## CuHf4N3 (space group R-3m), (01-15) surface
DFT-r2SCAN results
remark: perhaps lowered by a distortion
surface formation energy: 1.86 J m⁻²

## chalcopyrite lithium indium telluride
DFT-HSE06 results
calculated minimum direct band gap: 2.26 eV
measured: band gap 1.5 eV (tetragonal, direct)

## Mg<sub>2</sub>PN<sub>3</sub> (space group Cmc2<sub>1</sub>, No. 36), start: r²SCAN
GW (G0W0 from r2SCAN) results
calculated electronic band gap: 5.82 eV
measured: band gap 5.0 eV (powder, diffuse reflectance)

## ordered ZnTe<sub>0.25</sub>S<sub>0.75</sub> (space group P-43m, No. 215)
DFT-r2SCAN results
crystal density: 4.65 g/cm³
energy above the convex hull of competing phases: 55 meV atom⁻¹
crystal binding energy relative to isolated atoms: 2.94 eV per atom

## Sn<sub>8</sub>Hf<sub>7</sub>SiO<sub>32</sub> (space group Fmmm, No. 69)
r2SCANh results
cell volume per atom: 11.9 Å^3/atom

## ScNi3Si2 (space group C2/m), (201) surface
DFT-r2SCAN results
surface formation energy: 2.05 J m⁻²

## NiDy2Sb4 (space group P-4m2)
r2SCAN+rVV10, at 300 K with vibrations results
phonon-corrected volume V at 300 K from the r2SCAN meta-GGA: 24.63 Å^3/atom

## K<sub>2</sub>Cs<sub>2</sub>OBr<sub>2</sub> (space group I4/mmm, No. 139)
r2SCAN+rVV10 results
heat of formation: -1.71 eV per atom

## CdK<sub>4</sub>P<sub>2</sub> (space group R-3m, No. 166)
DFT-HSE06 results
calculated minimum direct band gap: 1.56 eV
calculated band gap including spin-orbit coupling: 1.47 eV

## Ca2Rh2As (space group Fdd2), neutral Ca vacancy
DFT-r2SCAN results
net magnetic moment of the vacancy supercell relative to the pristine supercell: 0.00 μB

## Er<sub>2</sub>C<sub>2</sub>Te (space group C2/m, No. 12)
r2SCAN+rVV10 results
heat of formation: -0.94 eV per atom

## CdHgMg<sub>2</sub>Te<sub>4</sub> (space group I-42m, No. 121)
an optimally tuned hybrid (PBE-based) results
tuned percentage of short-range HF exchange: 38.4 %
quadratic spread of the Wannier function used to tune the functional: 3.09 Å²

## TbO<sub>4</sub>N (space group Aem2, No. 39)
DFT-r2SCAN results
crystal density: 5.17 g/cm³
energy above the convex hull of competing phases: 9 meV atom⁻¹

## HfAl<sub>7</sub>Ag<sub>8</sub>Te<sub>16</sub> (space group I-4, No. 82)
DFT-PBEsol results
crystal density: 5.61 g/cm³
energy above the convex hull of competing phases: 69 meV atom⁻¹
density of states at the Fermi energy: 0.08 per eV per atom

## Mg4PtAl3Cr4S16 (space group P2/m)
DFT-HSE06 results
crystal density: 3.45 g/cm³
energy above the convex hull of competing phases: 39 meV atom⁻¹

## IrFeBr<sub>6</sub> (space group P-31c, No. 163)
r2SCAN+U+rVV10 results
calculated minimum direct band gap: 1.22 eV

## Ti2CaBaO6 (space group No. 38)
r2SCAN+rVV10 results
cell volume per atom: 12.4 Å^3/atom

## BaMg6O(AsO4)4 (space group R-3m)
DFT-r2SCAN results
calculated electronic band gap: 2.52 eV

## Zr<sub>5</sub>Sb<sub>3</sub>P (space group P6<sub>3</sub>/mcm, No. 193)
DFT-r2SCAN results
crystal density: 7.49 g/cm³
energy above the convex hull of competing phases: 19 meV atom⁻¹
crystal binding energy relative to isolated atoms: 5.40 eV per atom
density of states at the Fermi energy: 0.66 per eV per atom

## NaBiTe2 (space group R-3m)
DFT-r2SCAN results
heat of formation: -0.65 eV per atom

## KSbClF<sub>3</sub> (space group Pbca, No. 61)
PBE0 results
calculated minimum direct band gap: 6.53 eV
crystal density: 3.39 g/cm³
measured: density 3.5 g/cm³ (measured density)

## AlAsO4 (space group I-4)
r2SCAN+rVV10 results
net spin moment: 0.00 μ_B/atom

## RuTeSe (space group P2<sub>1</sub>3, No. 198)
HSEsol results
net spin moment: 0.00 μ_B/atom

## ZnIr<sub>3</sub>La<sub>6</sub> (space group P2<sub>1</sub>/m, No. 11)
DFT-r2SCAN results
crystal density: 8.11 g/cm³
energy above the convex hull of competing phases: 20 meV atom⁻¹
crystal binding energy relative to isolated atoms: 5.27 eV per atom
density of states at the Fermi energy: 0.72 per eV per atom